According to PET-OMat-S (machine-learned potential), VCo$_{2}$Ga [P4/mmm] (P4/mmm order with 67% unlike pairs) has a mean atomic volume of 12.0 A^3/atom. Experimentally, VCo2Ga (Fm-3m) has a volume of 12.08 Å³/atom (diffraction).
At the DFT-r2SCAN level, PbS [Amm2] (+0.5% biaxial strain in the (001) plane) shows a mean atomic volume of 30.9 A^3/atom. In the lab, unstrained PbS (Fm-3m) shows a volume of 25.98 Å³/atom (200 K, diffraction).
According to DFT-r2SCAN, NaPbSeF [P4/nmm] has a mean atomic volume of 21.5 A^3/atom.
According to HSE03, Ni$_{4}$IrPdGe$_{2}$ [P-4m2] has a mean atomic volume of 12.3 A^3/atom.